CuAu-ordered GaInP2 in P-4m2, tetragonal / DD-RSH-CAM / computed min. direct gap: 1.691 eV [expt.: GaInP2 (alloy, F-43m): band gap = 1.9 eV (295 K)]
ZrN (zirconium(III) nitride) in P-62m, hexagonal / HSE06 hybrid DFT (remark: without LO-TO splitting) / highest Γ-point phonon frequency: 711 cm⁻¹
WBa2O4 in I4/mmm, tetragonal / DFT (PBEsol) (remark: without LO-TO splitting) / highest Γ-point phonon frequency: 618 cm⁻¹
Bi3Sn2Au in Cc, monoclinic / DFT-LDA / density of electronic states g(E) within roughly 0.4 eV on either side of the Fermi level: 0.277 states/eV per atom